DFT results

LiZnN (P42/mmc) by SCAN (remark: doubtful: it includes the strain energy of another functional's geometry) → energy relative to the F-43m order 102.4 meV/atom
tetragonal TiVFe2 (P4/mmm), +2.4% strain applied along the [001] axis by LDA → magnetic moment 0.13 μB per atom
KLaHf2O6 (Amm2) by GGA-PBEsol → longest distance from O to its first shell of neighbours 2.082 Å
BaSnN3 (Pm-3m) by GGA-PBE → density of states within about 0.2 eV of the Fermi level 1.202 states/eV per atom
orthorhombic TaMo2ReS8 (Pmm2) by rev-vdW-DF2 → volume 17.8 Å³ per atom
monoclinic Ta2VMoP4 (Pm) by GGA-PBE → density of states within about 0.2 eV of the Fermi level 0.388 states/eV per atom
trigonal Mg3SeTe2 (P3m1) by GGA-PBE → volume 31.8 Å³ per atom
gallium(III) nitride, biaxially strained by +3.6% in the (0001) plane, cell otherwise fixed by SevenNet-0 (machine-learned potential) (remark: without LO-TO splitting) → highest zone-center phonon 606 cm⁻¹; vs expt.: unstrained GaN (P63mc): highest zone-centre phonon 692 cm⁻¹ (300 K, inelastic x-ray scattering)
α-lithia, +1.6% isotropic strain within the (111) plane by GGA-PBEsol → computed smallest direct gap 5.108 eV
Nb3Co4B7 (Cmcm) by GGA-PBE → largest spin moment on one atom 0.140 μB
monoclinic Co3Ni5Si3Ge (Pm), [001]–[100] shear strain: +2.25% by GGA-PBE → computed band gap 0.00 eV
hexagonal WSeTe (P-6m2), 7% unlike-species pairs, P-6m2 ordering by MACE-MPA-0 (machine-learned potential) (remark: doubtful: it includes the strain energy of another functional's geometry) → formation energy -0.31 eV per atom